Computed values

GGA-PBEsol run on Ca3SSe2 (Immm) finished: bulk modulus B = 55 GPa
MACE-MPA-0 (machine-learned potential) run on Sr₂CaTe₃ (P3̄m1, No. 164) finished: bulk modulus B = 34 GPa
PET-OMAD-S (machine-learned potential) run on PdCuAl₂ (Fm3̄m, No. 225) finished: bulk modulus B = 137 GPa
GGA-PBEsol run on NaLiHgSiSe₄ (I4̄, No. 82) finished: bulk modulus B = 35 GPa
r²SCAN run on B2 caesium bromide finished: bulk modulus B = 16 GPa [observed: bulk modulus 15.9 GPa (single crystal, 260 K, from single-crystal elastic constants)]
MACE-MPA-0 (machine-learned potential) run on CdZn2WAs4 (I-42m) finished: bulk modulus B = 61 GPa
HSE06 run on Y3InN (Pm-3m) finished: bulk modulus B = 92 GPa
GGA-PBEsol run on BeCuAgSnTe₄ (I4̄, No. 82) finished: bulk modulus B = 52 GPa
HSE06 run on Nb₂Ru₃Co (R3̄m, No. 166) finished: bulk modulus B = 284 GPa
PET-MAD-S 1.6 (machine-learned potential) run on TiMoN₂ (Pnnm, No. 58) finished: bulk modulus B = 254 GPa
GGA-PBEsol run on WSnO₄ (Cmmm, No. 65) finished: bulk modulus B = 111 GPa [observed: WSnO4 (Pnna): bulk modulus 73.6 GPa (synchrotron powder XRD in a diamond-anvil cell)]
GGA-PBEsol run on Y₄Sb₃As (Pm3̄m, No. 221) finished: bulk modulus B = 69 GPa
LDA run on RbMgBiBr₆ (P312, No. 149) (remark: doubtful: it relaxed to a cell whose proportions differ from the given one's by over 8%) finished: bulk modulus B = 16 GPa
GGA-PBEsol run on CoNiCu (P4mm) finished: bulk modulus B = 210 GPa
GGA-PBEsol run on CsKH₂I₄ (I422, No. 97) finished: bulk modulus B = 10 GPa
r²SCAN run on BaAg2S2 (P-3m1) finished: bulk modulus B = 56 GPa
GGA-PBEsol run on Zr₂NiZn (P4/mmm, No. 123) finished: bulk modulus B = 133 GPa
GGA-PBEsol run on RuAl₃ (Pm3̄n, No. 223) finished: bulk modulus B = 152 GPa
GGA-PBEsol run on SrCaRh₂Zn (Imm2, No. 44) finished: bulk modulus B = 77 GPa
PET-MAD-S 1.6 (machine-learned potential) run on V₄Pd (I4/mmm, No. 139) finished: bulk modulus B = 162 GPa
r²SCAN run on ScAlO₃ (scandium orthoaluminate) (R3̄, No. 148) finished: bulk modulus B = 217 GPa [observed: ScAlO3 (Pnma): bulk modulus 218 GPa (isothermal equation of state from diffraction to 5.2 GPa)]
GGA-PBEsol run on Rh₂AgGe (P4/mmm, No. 123) finished: bulk modulus B = 205 GPa
GGA-PBEsol run on NbAu₂ (Immm, No. 71) finished: bulk modulus B = 203 GPa
GGA-PBEsol run on Mg₂Zn₃S₄Se (I4̄m2, No. 119) finished: bulk modulus B = 67 GPa